When SrS2 (strontium sulfide) (space group I4/mcm, no. 140) is calculated with hybrid DFT (HSE06), the calculated bandgap energy is 2.35 eV. Experiment gives SrS2 (C2/c) a band gap of 2.47 eV (nanostructure, diffuse reflectance).

When the (02-21) face of CaRh3Ge7 (calcium rhodium germanide) (space group R-3c, no. 167) is calculated with r2SCAN+rVV10, the γ_surf is 1.41 J/m².

We ran phonons at Γ and the response to a field (r2SCAN) on MgZn2Se3 (magnesium zinc selenide) (space group Cmc2_1, no. 36) (temperature: 900, bands: hse06, carriers: electrons, doping: 19) and found that its static permittivity entered in the AMSET transport calculation is 8.4 and its effective polar-mode energy Epo is 33 meV.

We ran r2SCAN+rVV10 on TeOF2 (space group P2_1, no. 4) and found that its Fröhlich electron–LO-phonon coupling constant α for the conduction band is 5.44, its Eb of the large electron polaron is 284.2 meV, its hole Fröhlich coupling constant α is 6.85, its mean LO-phonon energy ELO is 49 meV and its ε_static (polaron model input) is 11.8.